Computed values

| Compound | Space group | Case | measured | Functional | Result |
|---|---|---|---|---|---|
| Cd6HgTe7 | R3m | +3% uniaxial deformation along [0001], cell otherwise fixed | - | DFT-PBE | mean distance to the closest neighbouring atom 2.895 Å; min. Te–1NN distance 2.892 Å; distance from Te to its farthest first-shell neighbor 2.929 Å |
| H4NF | P63mc | - | volume 10.17 Å³/atom (diffraction) | CHGNet 0.3.0+D3(BJ) (machine-learned potential) | volume 10.0 Å³/atom |
| KLaSn2O6 | P4/mmm | - | - | DFT (r2SCAN) | bulk elastic modulus 168 GPa |
| SiAl2 | P-3m1 | using the GaAl2 cell parameters | - | DFT (LDA) | DOS within ~0.2 eV of EF 0.434 states/eV per atom |
| rock-salt AgCl | - | biaxially strained by +1% in the (001) plane | unstrained AgCl (face centered cubic, Fm-3m): density 5.56 g/cm³ | DFT (LDA) | ρ_calc 6.143 g/cc; mean distance to the closest neighbouring atom 2.649 Å; min. Cl–1NN distance 2.649 Å; distance from Cl to its farthest first-shell neighbor 2.704 Å; ε⊥ (normal to the (001) plane) -1.059 % |
| TiTa5C6 | P-3m1 | - | TiTa5C6 (alloy, Fm-3m): Young's modulus 544 GPa | PET-OMAD-S (machine-learned potential) | modulus of rigidity (Hill average) 159.7 GPa; Young's modulus (Voigt–Reuss–Hill average) 405.3 GPa; second-order elastic constant C11 494.3 GPa; second-order elastic constant C12 168.2 GPa; second-order elastic constant C13 216.1 GPa; second-order elastic constant C33 446.0 GPa |
| CoNiCu2 | P4mm | - | - | DFT-PBEsol | net magnetic moment μ 0.50 μ_B/atom |
| Sb | Pm-3m | - | Sb (R-3m): Young's modulus 77.9 GPa (as-cast), Poisson's ratio 0.33 (293 K); Sb (trigonal, R-3m): shear modulus 20 GPa | PET-MAD-S 1.6 (machine-learned potential) | modulus of rigidity (Hill average) 25.93 GPa; Young's modulus (Voigt–Reuss–Hill average) 66.85 GPa; second-order elastic constant C11 128.4 GPa; second-order elastic constant C12 15.02 GPa; second-order elastic constant C44 14.42 GPa; νH 0.289 |
| HfW2S3Se3 | - | 2D sheet, biaxial strain ε∥ = +1.5% | - | SevenNet-0 (machine-learned potential) | wavenumber of the lowest-lying optical phonon at the Brillouin zone centre (negative if imaginary) 51.20 cm⁻¹ |
| rock-salt NaBr | Fm-3m | +4.5% biaxial strain in the (001) plane | unstrained NaBr (NaCl structure, Fm-3m): band gap 7.5 eV | hybrid DFT (HSE06) | theoretical Eg 5.21 eV |
| NbSi2C3 | P3m1 | biaxially strained by -1.2% in the (11-20) plane | - | PET-OMat-S (machine-learned potential) | strain-induced change in total energy 4.608 meV per atom; average in-plane stress (tensile positive) -5.220 GPa |
| GeSi2N4 | Pm | +1.2% biaxial strain in the (100) plane | - | GFN1-xTB (tight binding) | theoretical Eg^dir 3.732 eV |
| 3C-SiC | F-43m | - | volume 10.35 Å³/atom (diffraction) | PET-OMAD-S (machine-learned potential) | volume 10.3 Å³/atom |
| ordered Sn0.5Ge0.5O2 | P-421m | [100], [001] shear strain component = +1.12% | - | rigid-ion Morse (force field) | strain-induced change in total energy 0.584 meV per atom; σ_shear 1.567 GPa |
| Mo3ReS6Se2 | P3m1 | [1-100], [11-20] shear strain component = +4.5% | - | r2SCAN+D3(BJ) | DOS within ~0.4 eV of EF 0.237 states/eV per atom; strain-induced change in total energy 8.542 meV per atom; σ_shear 3.282 GPa |
| ZnHgSeTe | Pmm2 | - | - | DFT (r2SCAN) | volume 28.7 Å³/atom |